{"formula": "Sc5YN6", "sg": "P-3m1", "xc": "r2SCAN meta-GGA", "V/N [Å³/atom]": 12.0}
{"formula": "SnHgTeSe", "sg": "Cm", "xc": "GGA-PBEsol", "V/N [Å³/atom]": 31.5}
{"formula": "SrO2", "sg": "Cmcm", "xc": "r2SCAN0", "V/N [Å³/atom]": 17.1, "measured": "SrO2 (I4/mmm): volume = 13.76 Å³/atom (diffraction)"}
{"formula": "Ca2CuO3", "sg": "Immm", "case": "+1% uniaxial strain along [001]", "xc": "PET-MAD-S 1.6 (machine-learned potential)", "V/N [Å³/atom]": 12.4, "measured": "unstrained Ca2CuO3 (Immm): volume = 12.56 Å³/atom (diffraction)"}
{"formula": "Cs2HgCl", "sg": "Cmcm", "xc": "r2SCAN meta-GGA", "V/N [Å³/atom]": 47.5}
{"formula": "Pb4Se2STe", "sg": "Cmmm", "xc": "r2SCAN meta-GGA", "V/N [Å³/atom]": 30.0}
{"formula": "TaIrGe", "sg": "F-43m", "case": "+1% biaxial strain in the (110) plane", "xc": "rSCAN", "V/N [Å³/atom]": 18.0}
{"formula": "InBAl3N5", "sg": "R3m", "xc": "GGA-PBEsol", "V/N [Å³/atom]": 10.5}
{"formula": "ordered Sn0.375Ge0.25Si0.375", "sg": "P3m1", "case": "at 0.5 GPa", "xc": "OFR2", "V/N [Å³/atom]": 25.4}
{"formula": "FrGe2F5", "sg": "I4/mmm", "xc": "MS0", "V/N [Å³/atom]": 17.5}
{"formula": "Si2Sb2TeSe5", "sg": "P1", "case": "at 2 GPa", "xc": "r2SCAN+D3(BJ)", "V/N [Å³/atom]": 25.7}
{"formula": "ordered Si0.5Sn0.5", "sg": "P-6m2", "case": "+0.8% biaxial strain in the (0001) plane", "xc": "GGA-PBEsol", "V/N [Å³/atom]": 27.2}